First-principles data

Crystal, Space group, expt., Theory, Volume [Å³ per atom]
Mg3TiH8, Pm-3m, -, DFT (r2SCAN), 8.3
Zn2Mn3OsO8, R-3m, -, DFT (r2SCAN), 11.1
MnFeOF3, P-421m, -, r²SCAN+U, 11.9
SrMn2O4, P2/c, -, r²SCAN+U+rVV10, 13.2
CaHgO2, R-3m, -, r²SCAN+rVV10, 17.0
UCr2B6, Immm, -, DFT (r2SCAN), 9.0
Cs2AgFeF6, R-3m, -, r²SCAN+U, 18.3
K2ThI6, P-31m, -, r²SCAN+rVV10, 48.2
Pt3Al3Sn4, Im-3m, -, DFT-PBE, 20.5
KBe4AsSe3, Amm2, -, rev-vdW-DF2, 21.4
SBr3, Pm-3m, -, r²SCAN+D4, 32.3
Ca2Ni9ZnH, Cmm2, -, DFT (r2SCAN), 12.8
CuCrZr2Se4, P-3m1, -, r²SCAN+rVV10, 19.2
Sr2MnMoO5, Ima2, -, r²SCAN+U, 14.4
TlReO4, P-1, TlReO4 (P21/c): volume = 18.22 Å³/atom (diffraction), r²SCAN+rVV10, 17.0
Ca2Fe(CN)6, P-31m, -, DFT (r2SCAN), 15.6